Computed values

* Si2Te [Cmcm]: r2SCAN+D4 G 21 GPa, Young modulus 52 GPa
* Ag2HgSiTe4 [I-4], temperature: 300: derived from AMSET without the carriers' screening of phonons (r2SCAN's bands fitted to HSE06's, with spin-orbit coupling), and from the phonons' Boltzmann equation (r2SCAN+rVV10) p-type zT_max at 600 K with κ_lat extrapolated from 300 K 1.66
* Ta2Ga5 [P4/mbm]: r2SCAN G 88 GPa, Young modulus 214 GPa
* Zn4MnSe4S [Imm2]: HSE06 (remark: without scattering by spins) a-axis lattice thermal conductivity at 300 K (BTE, HSE06) 13.76 W/mK, lattice contribution to the thermal conductivity along b at 300 K (Boltzmann transport, HSE06 hybrid functional) 10.50 W/mK, c-axis κl at T = 300 K obtained by solving the BTE at the HSE06 level 12.52 W/mK, orientation-averaged phonon thermal conductivity at 300 K excluding phonon-isotope scattering (BTE with the HSE06 hybrid functional) 12.65 W/mK, largest eigenvalue of the κl tensor at 300 K (HSE06 + BTE) 13.76 W/mK
* MnTi3Se6 [R-3]: Boltzmann equation in r2SCAN (remark: without scattering by electrons or spins) κL anisotropy (max/min) at 300 K from the r²SCAN phonon BTE 2.03, lowest directional κL at 300 K (r2SCAN, phonon BTE) 1.53 W/mK, BTE-calculated mean phonon thermal conductivity κph at 300 K using the r²SCAN functional 2.59 W/mK
* Y2MoRu3 [P63/mmc]: r2SCAN with the coupling to phonons r2SCAN Sommerfeld coefficient 19.52 mJ/(mol K²)
* γ-selenium(IV) oxide: HSE06+D3 magnetization M 0.00 μB/atom
* TlAs [F-43m], (311) surface: r2SCAN (remark: perhaps lowered by a distortion) surface energy 0.48 J m⁻²
* spinel CuRh2Se4, (111) surface: r2SCAN+rVV10 surface energy 1.00 J m⁻²
* Li8As2Te [R-3m]: r2SCAN compression modulus 33 GPa
* parkerite-type Rh3Bi2S2: r2SCAN+rVV10 ρ 9.53 g cm⁻³, energy relative to competing phases 21 meV per atom, cohesive energy per atom 4.50 eV/atom, DOS at EF 0.30 per eV per atom
* Y3TiN4 [Cmmm]: r2SCAN magnetization M 0.00 μB/atom
* Hf3AlC2 MAX phase, (10-10) surface: r2SCAN+rVV10 surface energy 2.35 J m⁻²
* Cs2BaBr4 [I-42d]: full matrix elements in PBEsol, on HSE06's bands electron mobility calculated with full electron–phonon matrix elements 28 cm²/Vs, hole mobility calculated with full matrix elements 1 cm²/Vs
* La2MgO4 [Cmce], (100) surface: r2SCAN VBM depth below vacuum 5.50 eV
* Fe4AlSi3 [P4/mmm]: r2SCAN, with independent particles 365 nm k value of the film 2.40, film refractive index at 365 nm 2.33
* Zn2TeSe [I-42d]: r2SCAN lattice thermal conductivity along the most conductive direction at 300 K (BTE, r2SCAN) 11.22 W/mK
* BaLaCuTe3 [Pnma]: AMSET without the carriers' screening of phonons (r2SCAN's bands fitted to HSE06's, with spin-orbit coupling) AMSET electron drift mobility at T = 600 K 16 cm²/Vs, maximum n-type power factor at 600 K (AMSET) 3.8 μW/(cm K²), S (AMSET, ne = 10¹⁹ cm⁻³, T = 600 K) -306 μV/K, peak dimensionless figure of merit for electron carriers at 600 K with an assumed phonon thermal conductivity κph 0.19, electron mobility μe at 600 K along the second-highest-mobility axis (AMSET) 11 cm²/Vs, 1/τ_POP (electrons, pure crystal, 600 K) 220.0 per ps
* K2HgGeTe4 [I-42m], (110) surface: r2SCAN (remark: perhaps lowered by a distortion) surface energy 0.51 J m⁻²
* Sc3TaRu4 [I4/mmm], (213) surface: r2SCAN work function 3.60 eV
* YGa2 [P6/mmm]: r2SCAN maximum phonon frequency ω_max at the Gamma point (no NAC) 274 cm-1, lowest optical phonon frequency 51 cm-1, vibrational frequency of yttrium moving in phase with its own copies 116.9 cm-1
* Ca3Ta2O8 [I41/a]: HSE06 calculated band-gap energy 5.86 eV
* CaMg5O6 [C2/m]: r2SCAN cell volume per atom 10.1 A^3/atom
* BiTeBr (bismuth telluride bromide) [P3m1]: r2SCAN+D4 compression modulus 20 GPa; vs experiment: bulk modulus = 22 GPa (ordered layered BiTeI-type, P3m1, powder, 300 K, high-pressure X-ray diffraction)
* NiAs-type magnesium telluride [P63/mmc]: Boltzmann equation in r2SCAN+rVV10 Wigner coherence term as a fraction of the total lattice thermal conductivity at 300 K (r2SCAN, Boltzmann transport) 4.57 %, κL anisotropy (max/min) at 300 K from the r²SCAN phonon BTE 1.49, lowest directional κL at 300 K (r2SCAN, phonon BTE) 2.52 W/mK, mean phonon Γ/ω at 300 K (r2SCAN BTE) 4.62 %, direction-averaged lattice thermal conductivity κL at 300 K from dispersion-corrected r2SCAN 2.93 W/mK
* mullite-type Bi2Ga4O9: r2SCAN ρ 7.11 g cm⁻³, energy relative to competing phases -20 meV per atom, cohesive energy per atom 4.57 eV/atom
* Zr6AlO [R-3]: r2SCAN heat of formation -0.83 eV/atom
* rhombohedral Bi [R-3m]: r2SCAN+rVV10 cell volume per atom 35.5 A^3/atom; vs experiment: volume = 35.39 Å³/atom (diffraction)
* BeB2C2 [Pmmn]: HSE06 calculated band-gap energy 1.08 eV
* Sr2Pt3 [Cmce]: r2SCAN heat of formation -0.94 eV/atom
* V8N [P42/mnm]: r2SCAN cell volume per atom 12.4 A^3/atom
* V3Zn2 [I4/mmm]: r2SCAN cell volume per atom 14.0 A^3/atom